As measured, unstrained AuLi2Ge (F-43m) has a volume of 14.68 Å³/atom (diffraction). Within DFT (PBEsol), AuLi₂Ge (F4̄3m) (+1.6% uniaxial strain along [001]) is found to have a volume per atom of 14.5 Å³ per atom.
In experiments on SnCa3O (Pm-3m), the volume is 22.59 Å³/atom (diffraction). Within DFT (PBEsol), antiperovskite SnCa₃O (Pm3̄m) is found to have a volume per atom of 21.9 Å³ per atom.
BaMgZrTiO6 (F-43m) was studied in PBE+U, where its volume per atom equals 13.4 Å³ per atom.
Within DFT (PBEsol), Hg₆Se₃TeS₂ (P2) is found to have a volume per atom of 25.7 Å³ per atom.
Within DFT-LDA, cubic antiperovskite Ba₃NAs (+0.5% uniaxial strain along [111]) is found to have a volume per atom of 30.1 Å³ per atom.
Within GFN1-xTB (tight binding), SnSi5C6 (P3m1) (+0.75% biaxial strain in the (10-10) plane) is found to have a volume per atom of 11.7 Å³ per atom.
Mo₃Ti₃Si₅ (Cm) was studied in AM05, where its volume per atom equals 14.8 Å³ per atom.
Within SevenNet-l3i5 (machine-learned potential), W₃Hf₃Si₂C₄ (P3m1) is found to have a volume per atom of 13.4 Å³ per atom.
Within PET-OMat-S (machine-learned potential), TiHfN (Pmn2₁) (-0.8% uniaxial strain along [010]) is found to have a volume per atom of 14.0 Å³ per atom.
Within SevenNet-l3i5 (machine-learned potential), WCo2Ni2Si7 (R3m) (-0.5% biaxial strain in the (0001) plane) is found to have a volume per atom of 13.3 Å³ per atom.
Within DFT (PBE), NbRuPb₂O₆ (P4/mcc) is found to have a volume per atom of 13.1 Å³ per atom.
Within r²SCAN+D4, BaBiO2Cl (Cmcm) is found to have a volume per atom of 21.8 Å³ per atom.
Within DFT (PBEsol), SiSb (Fm3̄m) is found to have a volume per atom of 21.8 Å³ per atom.
Within MACE-MPA-0 (machine-learned potential), Ta₃HfC₂P₂ (P3m1) is found to have a volume per atom of 13.8 Å³ per atom.
In the lab, Se (P3121) shows a volume of 27.26 Å³/atom (diffraction). trigonal selenium (P3₁21) was studied in DFT (PBEsol) (remark: doubtful: it relaxed to a cell whose proportions differ from the given one's by over 8%), where its volume per atom equals 23.9 Å³ per atom.
Within EAM (force field), NiPdPt₂Fe₂ (Cm) is found to have a volume per atom of 12.8 Å³ per atom.
PbSiGe2 (P3m1) (-2.25% uniaxial strain along [0001]) was studied in DFT (PBE), where its volume per atom equals 26.9 Å³ per atom.
Within DFT-LDA, AlGa₄InN₆ (Cm) is found to have a volume per atom of 11.6 Å³ per atom.
As measured, TiN (Fm-3m) at ambient pressure has a volume of 9.51 Å³/atom (diffraction). Within r2SCAN meta-GGA, titanium nitride (at 12 GPa) is found to have a volume per atom of 9.2 Å³ per atom.
Measurements on unstrained CsSbP2O8 (P-3) find a volume of 15.50 Å³/atom (293 K, diffraction). CsSbP₂O₈ (P3̄) (-1.6% uniaxial strain along [0001]) was studied in DFT (PBEsol), where its volume per atom equals 15.5 Å³ per atom.
PtCdC2 (P4/nmm) (at 5 GPa) was studied in DFT (PBE), where its volume per atom equals 13.3 Å³ per atom.
Ti₂Sr₂As₂OF₂ (I4/mmm) was studied in DFT (PBEsol), where its volume per atom equals 17.2 Å³ per atom.
In experiments on AuZn3 (Pm-3n), the volume is 15.43 Å³/atom (diffraction). AuZn3 (Pm-3m) was studied in AM05, where its volume per atom equals 14.5 Å³ per atom.
Within PBE+D3(BJ), As₂Sb₂SeTe₅ (Cm) is found to have a volume per atom of 28.2 Å³ per atom.